First-principles data

CdI2-type magnesium iodide (P-3m1, #164), two-dimensional structure, 4-layer / GLLB-SC / calculated direct gap E_g,dir: 6.492 eV
WMoSi4 (110) surface (P4/mmm, #123), thickness t = 9.1 Å / DFT (PBE) / WF: 4.29 eV
Fe4Ni (110) surface (I4/m, #87), thickness t = 13.5 Å / r2SCAN+rVV10 (remark: doubtful: it includes the strain energy of another functional's geometry) / γ_surf: 3.04 J m-2
tantalum pentoxide (Cmmm, #65) / HSE06@PBE / calculated largest gap near E_F: 4.009 eV / calculated HOMO-LUMO energy gap ΔE_HL: 4.009 eV [lab value: Ta2O5 (phase not stated): band gap 4.0 eV (n-type)]
lithium iron arsenide (P4/nmm, #129) / vdW-DF-C09 / magnetization M: 0.10 Bohr magnetons per atom
Cd2SeTe (P3m1, #156) / DFT (r2SCAN) / average volume per atom: 32.0 Å^3/atom
lithium hexafluorotitanate (P4_2/mnm, #136) / r2SCAN+D3(BJ)-ATM / formation enthalpy: -3.52 eV atom⁻¹
zirconium(IV) nitride (I4_1/amd, #141), neutral copper at an interstitial site (Cu_i), 28-atom supercell, N-rich conditions / PET-OMat-S (machine-learned potential) / energy of formation: 2.29 eV
HgGeBr5Cl, two-dimensional structure / DFT (PBEsol) / mean distance to the closest neighbouring atom: 2.478 Å / z_max − z_min of the atomic positions: 3.022 Å / unit-cell edge length a: 6.602 Å / length of lattice vector b: 6.737 Å / average distance between each Cl atom and its closest neighbour: 2.285 Å / average distance between each Br atom and its closest neighbour: 2.501 Å
antifluorite Li2S (Fm-3m), (111) surface, 6.6 Å film / revPBE+D3(BJ) / electron affinity (EA): 0.98 eV
zinc-blende boron phosphide (110) surface (F-43m, #216), thickness t = 20.8 Å / hybrid DFT (HSE06) / calculated direct gap E_g,dir: 2.282 eV [lab value: BP (F-43m): smallest direct gap 4.25 eV (film, photo- and electroreflectance)]
phosphorus (Cmce, #64), substitutional arsenic atom (As_P), sublattice concentration 1/24 / PBE+D3(BJ) / unit-cell edge length a: 3.332 Å / length of lattice vector b: 10.23 Å / c-axis length: 4.198 Å / average bond length at the dopant site (3 nearest neighbors): 2.366 Å / change in average atomic volume: 1.205 %